Calculated properties

crystal; symmetry; experiment; theory; volume [Å³/atom]
Cd₄ZnO₅; I4, no. 79; -; DFT-r2SCAN; 12.4
zirconium carbosulfide MAX phase; P6₃/mmc, no. 194; volume = 15.12 Å³/atom (diffraction); DFT-r2SCAN; 15.5
K₃Na₄Si₃(BF₄)F₁₈; Imm2, no. 44; volume = 13.13 Å³/atom (diffraction); DFT-r2SCAN; 12.9
C12H8O14Sr2; P-1; volume = 11.08 Å³/atom (295 K, diffraction); r2SCAN+rVV10; 10.7
CaBi₂Se₄; R3̄m, no. 166; -; r2SCAN+rVV10; 28.3
In4GeS3; I4/mmm; -; DFT-r2SCAN; 22.1
cubic BaCl2; Fm-3m; volume = 32.95 Å³/atom (diffraction); r2SCAN+rVV10; 32.3
MnP4; Cc; MnP4 (P-1): volume = 14.61 Å³/atom (diffraction); DFT-r2SCAN; 14.5
PbMgF₆; R3̄, no. 148; volume = 13.88 Å³/atom (diffraction); DFT-r2SCAN; 13.7
PrB2C2; P4/mbm; volume = 11.07 Å³/atom (diffraction); DFT-r2SCAN; 11.3
ZnAl₄As₄Se; R3m, no. 160; -; DFT-r2SCAN; 22.9
AlTe; P63/mmc; -; r2SCAN+rVV10; 31.4
CrB-type YGe; -; -; DFT-r2SCAN; 22.7
Er(OH)₂Cl; P2₁/m, no. 11; volume = 11.92 Å³/atom (140 K, diffraction); r2SCAN+rVV10; 11.3
cesium beryllium phosphate; Pnma, no. 62; volume = 14.15 Å³/atom (diffraction); DFT-r2SCAN; 14.2
BiAlO₃; R3m, no. 160; -; DFT-r2SCAN; 11.2
La₂ScTiO₆; P2₁/c, no. 14; -; r2SCAN+U; 13.0
CeB₄O₆(OH)₂Cl; Cc, no. 9; volume = 10.78 Å³/atom (295 K, diffraction); r2SCAN+U; 10.8
Rb₅NpO₅; C2/m, no. 12; -; r2SCAN+rVV10; 27.0
KSrBe₂(BO₃)₂F; P6₃/m, no. 176; volume = 11.38 Å³/atom (293 K, diffraction); DFT-r2SCAN; 11.4
CaNi₂Fe(PO₄)₃; Imma, no. 74; -; r2SCAN+U; 11.5
Y₂Hf₂O₅S₂; I4/mmm, no. 139; -; DFT-r2SCAN; 16.4
Ta₃Sn; Pm3̄n, no. 223; volume = 18.36 Å³/atom (diffraction); DFT-r2SCAN; 18.5
Ag₆IrF₁₂; R3̄, no. 148; -; DFT-r2SCAN; 14.9
copper(III) fluoride; R3̄c, no. 167; -; DFT-r2SCAN; 11.1
Ba3V2Se8; R-3m; -; r2SCAN+rVV10; 29.3
Ba2Zr7O16; R-3; -; DFT-r2SCAN; 13.2
CuGeF₆; P1̄, no. 2; -; DFT-r2SCAN; 11.7
alpha-lithium nitride; -; volume = 11.36 Å³/atom (diffraction); DFT-r2SCAN; 10.9
perovskite KZnF3; Pm-3m; volume = 13.29 Å³/atom (diffraction); DFT-r2SCAN; 13.2
Ba₂VO(PO₄)₂; C2/c, no. 15; Ba2VO(PO4)2 (C2): volume = 15.30 Å³/atom (diffraction); r2SCAN+U; 15.3
Ag3SnF7; Cm; -; DFT-r2SCAN; 14.3